Computed values

At the r2SCANh level, CdLi2SiTe4 [I-42m] shows a theoretical smallest direct gap of 2.135 eV.

At the PET-OMat-S (machine-learned potential) level, Ru2CoAl [P4/mmm] shows an elastic constant C44 of 132.9 GPa, a Poisson's ratio (Hill average) of 0.313, a longitudinal speed of sound in a polycrystal of 6.074 km/s, a transverse speed of sound in a polycrystal of 3.169 km/s and an elastic Debye temperature of 449.6 K.

According to TASK, K2NiF4-type Ca2GeO4 [I4/mmm] has a theoretical smallest direct gap of 5.538 eV.

According to PET-OMat-S (machine-learned potential), Hf3MoC2N2 [R-3m] has a volume of 11.6 Å³ per atom.

According to PET-OMAD-S (machine-learned potential), Ga6P4SbAs [C222] has an elastic Debye temperature of 347.0 K.

According to PET-OMat-S (machine-learned potential), ordered Cd0.25Zn0.75Se0.25Te0.75 [Amm2] has a bulk modulus of 41 GPa.

At the DFT-HSE06 level, moganite (SiO2) [C2/c] (+1.5% uniaxial strain along [100]) shows a theoretical smallest direct gap of 7.922 eV. Experiment gives unstrained SiO2 (P42/mnm) an optical gap of 8.75 eV (single crystal, 290 K, optical absorption threshold).

According to GFN1-xTB (tight binding), In5CN4 [I4/m] has a volume of 14.4 Å³ per atom.

According to DFT-r2SCAN, MoSn3S5Se3 [Cm] has a volume of 24.7 Å³ per atom.

At the SevenNet-0 (machine-learned potential) level, HfPdNiAl [P63mc] (remark: without LO-TO splitting) shows a highest zone-center phonon of 299 cm⁻¹.

At the DD-RSH-CAM level, Pb4Mg2Se5Te [P-3m1] shows a theoretical band gap of 0.75 eV.

At the DFT-HSE06 level, Sr2PdH4 [I4/mmm] shows a density of 4.480 g/cm³, a mean distance to the nearest neighbour of 2.094 Å, a lattice constant a of 3.828 Å, a lattice constant c of 14.45 Å and a mean distance from the Pd site to its 2 nearest neighbours of 1.667 Å.

According to DFT-r2SCAN, Pb6S5Se [C2/m] (uniaxially strained by +1.6% along [100]) has a volume of 27.3 Å³ per atom.

At the EAM (force field) level, Mg2Ni [Fm-3m] shows a lowest optical phonon at the zone centre (negative if imaginary) of 229.6 cm⁻¹.

At the DFT (LDA) level, ordered Al0.5Ga0.5Te [Cm] (+3% (001) biaxial strain) shows an electron effective mass of 0.09 electron masses.

At the DFT-r2SCAN level, Cs2SnPbSe6 [P1] (-2% (001) biaxial strain) shows a hole mass (harmonic mean over directions) of 1.796 m_e.